{"compound": "Pb4MgS5", "space_group": "R-3m", "system": "at 1 GPa", "method": "HSE06", "volume [Å³ per atom]": 24.3}
{"compound": "Pt5Ag", "space_group": "C2/m", "method": "HSE06", "remark": "without LO-TO splitting", "highest zone-center phonon frequency [cm⁻¹]": 209}
{"compound": "ordered AlP0.6As0.4", "space_group": "R3m", "system": "under biaxial strain of +2.4% in the (0001) plane", "method": "rSCAN", "calculated band gap [eV]": 1.71}
{"compound": "Ag3SeF", "space_group": "R3", "method": "SevenNet-0 (machine-learned potential)", "lowest optical phonon at the zone centre (negative if imaginary) [cm⁻¹]": 49.81}
{"compound": "ordered Mg0.5Hg0.25Zn0.25Se", "space_group": "P-4m2", "method": "r2SCAN", "formation energy [eV per atom]": -0.99}
{"compound": "Sc2HgSe4", "space_group": "P-42m", "method": "LDA", "elastic constant C13 [GPa]": 25.19, "elastic constant C33 [GPa]": 38.64, "elastic constant C44 [GPa]": 10.25, "Poisson's ratio (Hill average)": 0.369, "longitudinal speed of sound in a polycrystal [km/s]": 2.792, "transverse speed of sound in a polycrystal [km/s]": 1.271}
{"compound": "RhNa2O2F", "space_group": "P-3m1", "method": "HSE06", "calculated band gap [eV]": 3.46}
{"compound": "Ni2V", "space_group": "Cmcm", "method": "r2SCAN", "remark": "without LO-TO splitting", "highest zone-center phonon frequency [cm⁻¹]": 287}
{"compound": "ScTe", "space_group": "P-6m2", "method": "r2SCAN", "formation energy [eV per atom]": -1.26}
{"compound": "Mo2V3", "space_group": "Fmmm", "method": "PBEsol", "volume [Å³ per atom]": 13.8}
{"compound": "Ag5H4F", "space_group": "R-3m", "method": "PET-MAD-S 1.6 (machine-learned potential)", "elastic constant C11 [GPa]": 102.4, "elastic constant C12 [GPa]": 83.46, "elastic constant C13 [GPa]": 76.02, "elastic constant C33 [GPa]": 143.4, "elastic constant C44 [GPa]": 9.66}
{"compound": "Ca2MgCdO4", "space_group": "Cmmm", "method": "SG4", "shear modulus (Hill average) [GPa]": 77.26, "Young's modulus (Hill average) [GPa]": 192.6, "highest zone-centre vibration of the computed cell [cm⁻¹]": 516.7, "energy of mixing from Mg3CdO4 and Ca3CdO4 in the Cmmm structure [meV/atom]": 40.90, "Poisson's ratio (Hill average)": 0.246, "longitudinal speed of sound in a polycrystal [km/s]": 6.995}
{"compound": "LaBaTe2", "space_group": "R-3m", "method": "HSEsol+SOC", "calculated band gap [eV]": 0.00}
{"compound": "BaScGeF", "space_group": "P4/nmm", "system": "-1% biaxial strain in the (110) plane", "method": "SevenNet-0 (machine-learned potential)", "energy relative to the unstrained cell [meV/atom]": 1.329, "mean in-plane stress, positive in tension [GPa]": -0.848}
{"compound": "FeMn2", "space_group": "C2/c", "method": "PBEsol", "elastic Debye temperature [K]": 670.7}
{"compound": "CdO", "space_group": "Fm-3m", "method": "PBEsol", "volume [Å³ per atom]": 12.9, "measured": "volume 12.95 Å³/atom (diffraction)"}
{"compound": "TiLaN2", "space_group": "P4/mmm", "system": "using the LaMoN2 cell parameters", "method": "TM", "density of states within about 0.2 eV of the Fermi level [states/eV per atom]": 0.477, "mean Fermi velocity [10⁵ m/s]": 2.856}
{"compound": "Ag3PdSc4", "space_group": "P4/mmm", "method": "HSE06", "remark": "doubtful: it includes the strain energy of another functional's geometry", "formation energy [eV per atom]": -0.47}
{"compound": "YCaSe2", "space_group": "R-3m", "method": "r2SCAN", "lattice constant a [Å]": 4.098, "lattice constant c [Å]": 20.41, "density [g/cm³]": 4.816, "mean distance to the nearest neighbour [Å]": 2.907}
{"compound": "HfTi2Ru3Al6", "space_group": "Imm2", "method": "PBEsol", "lowest optical phonon at the zone centre (negative if imaginary) [cm⁻¹]": 79.54}
{"compound": "hexagonal close-packed Mg", "system": "-3.6% [11-20] uniaxial strain", "method": "PBEsol", "density of states within about 0.2 eV of the Fermi level [states/eV per atom]": 0.398, "mean Fermi velocity [10⁵ m/s]": 9.445, "Drude plasma energy (mean over directions) [eV]": 7.733, "resistivity times mean free path, ρλ (mean over directions) [10⁻¹⁶ Ω m²]": 9.460, "uniaxial stress, positive in tension [GPa]": -1.790}
{"compound": "Mg2SiO4", "space_group": "I-42d", "system": "at a pressure of 6 GPa", "method": "r2SCAN", "lowest optical phonon at the zone centre (negative if imaginary) [cm⁻¹]": 163.2, "mean electronic relative permittivity": 2.688, "long-wavelength refractive index (mean over directions)": 1.640, "birefringence (extraordinary less ordinary index)": -0.019, "measured": "Mg2SiO4 (forsterite) at ambient pressure: refractive index 1.65 (approximate mean index); Mg2SiO4 (forsterite, Pnma) at ambient pressure: size of the birefringence 0.035 (at 589 nm)"}
{"compound": "ordered Ba0.5Sr0.5F", "space_group": "R-3m", "system": "under biaxial strain of -1.5% in the (0001) plane", "method": "HSE06", "volume [Å³ per atom]": 28.1}
{"compound": "SnCd2O4", "space_group": "C2/m", "method": "HISS", "calculated band gap [eV]": 2.89}